{"formula": "FePtNi2", "sg": "P3m1", "xc": "DFT (PBE)", "heat of formation [eV/atom]": 0.0}
{"formula": "Sm2AuAgSb4", "sg": "P-4m2", "xc": "PET-OMat-S (machine-learned potential)", "remark": "not the ground state", "min. optical phonon freq. at Γ (imag. as negative) [cm^-1]": 41.84}
{"formula": "GaAlN2", "sg": "P4/mmm", "xc": "PET-MAD-S 1.6+D3(BJ) (machine-learned potential)", "heat of formation [eV/atom]": -0.9}
{"formula": "Mo-Ga compound MoGa₄", "sg": "No. 71", "case": "at 8 GPa", "xc": "revPBE", "remark": "doubtful", "electronic DOS in a window of about ±0.2 eV centered on the Fermi energy [states/eV per atom]": 0.170}
{"formula": "molybdenum manganese oxide MoMn₃O₈", "sg": "No. 10", "xc": "DFT (PBE)", "electronic DOS in a window of about ±0.4 eV centered on the Fermi energy [states/eV per atom]": 0.360, "spin polarization ratio near the Fermi energy [%]": -3.98, "maximum site-projected spin moment [Bohr magnetons]": 2.335}
{"formula": "NbW3", "sg": "Pm-3m", "xc": "r2SCAN meta-GGA", "remark": "doubtful: it includes the strain energy of another functional's geometry", "heat of formation [eV/atom]": 0.5}
{"formula": "lead bismuth zirconium oxide PbBi₂ZrO₆", "sg": "No. 25", "xc": "PBEsol+U", "calculated Eg^dir [eV]": 1.090}
{"formula": "AuGaSe2", "sg": "I-42m", "xc": "DFT (PBE)", "electronic DOS in a window of about ±0.2 eV centered on the Fermi energy [states/eV per atom]": 0.196}
{"formula": "calcium aluminum zirconium oxide CaAl₂ZrO₆", "sg": "No. 155", "xc": "DFT (PBE)", "me* [m₀]": 1.53}
{"formula": "Ca₃AsSb", "sg": "No. 221", "xc": "PET-OMat-S (machine-learned potential)", "volume per atom [A^3/atom]": 33}
{"formula": "zinc telluride ZnTe", "sg": "No. 181", "case": "+2.25% biaxial strain in the (0001) plane", "xc": "r2SCAN meta-GGA", "min. optical phonon freq. at Γ (imag. as negative) [cm^-1]": 51.65}
{"formula": "Ag₃PS₃", "sg": "No. 161", "xc": "DFT (PBEsol)", "calculated Eg^dir [eV]": 1.514}
{"formula": "ordered Ge₂.₅Si₀.₅N₄", "sg": "No. 82", "xc": "DFT (PBEsol)", "calculated Eg^dir [eV]": 2.041}
{"formula": "fcc Cu", "xc": "DFT (PBE)", "electronic DOS in a window of about ±0.2 eV centered on the Fermi energy [states/eV per atom]": 0.306, "Fermi velocity averaged over the Fermi surface [10⁵ m/s]": 10.79, "VRH shear modulus G [GPa]": 52.77, "E_Hill [GPa]": 141.2, "elastic constant C11 [GPa]": 181.9, "elastic constant C12 [GPa]": 127.3, "experimental value": "shear modulus = 44.1 GPa (291 K), Young's modulus = 117 GPa (fcc), C11 = 171 GPa (single crystal, 298 K), C12 = 121 GPa (single crystal, 300 K)"}
{"formula": "HfSnS4", "sg": "Pmma", "xc": "SCAN", "remark": "doubtful: it includes the strain energy of another functional's geometry", "E − E(I-4m2 ordering) [meV/atom]": -1.686}
{"formula": "rutile-type TaO₂", "xc": "MACE-MPA-0 (machine-learned potential)", "volume per atom [A^3/atom]": 12, "experimental value": "TaO2 (I41/a): volume = 11.31 Å³/atom (diffraction)"}